Computed values

r2SCAN+rVV10 predicts that monoclinic GeC in C2/m has a computed band gap of 0.0 eV.
r2SCAN meta-GGA gives tetragonal Ba₂MoSnAs₄ in P4₂/mcm a computed band gap of 0.0 eV.
r2SCAN+rVV10 predicts that α-AlAsO₄ has a computed band gap of 5.0 eV.
r2SCAN+rVV10 gives monoclinic AuIrSe₄ in P2/m (spin-paired calculation) a computed band gap of 0.2 eV.
r2SCAN meta-GGA predicts that hexagonal LaCo₄Ni in P6̄m2 has a computed band gap of 0.0 eV.
HSE06 hybrid DFT gives orthorhombic AgSbS₂ in Pnma a computed band gap of 1.5 eV. Experimentally, AgSbS2 (miargyrite, monoclinic, Cc) has a band gap of 1.72 eV (powder, diffuse reflectance spectroscopy).
DD-r2SCANH with spin-orbit coupling predicts that monoclinic SrZrO₃ in P2₁/c has a computed band gap of 7.0 eV.
HSE06+D3 gives monoclinic ordered GeSe₀.₈S₀.₂ in C2/m a computed band gap of 0.0 eV.
r2SCAN+U predicts that monoclinic MgScTaO₅ in P2₁/c has a computed band gap of 4.8 eV.
HSE06 hybrid DFT predicts that KBaLaTi2ReO9 in P3m1 has a computed band gap of 1.3 eV.
HSE06 hybrid DFT gives monoclinic LiGd₄H₃Br₈ in Pm a computed band gap of 1.0 eV.
HSE06 hybrid DFT gives CaMn3O4 in Pmn21 a computed band gap of 2.3 eV.
GW (G0W0@r2SCAN) gives tetragonal K₅Ag₈TbF₃₂ in P422 (start: r²SCAN) (remark: 4f levels left out) a computed band gap of 5.9 eV.
DD-r2SCANH with spin-orbit coupling predicts that MgHfSe3 in R-3 has a computed band gap of 2.1 eV.
HSE06 hybrid DFT gives triclinic BrF₅ in P1̄ a computed band gap of 5.5 eV.
r2SCAN+rVV10 gives orthorhombic Cd₂AlAsS₂ in Pmn2₁ a computed band gap of 1.5 eV.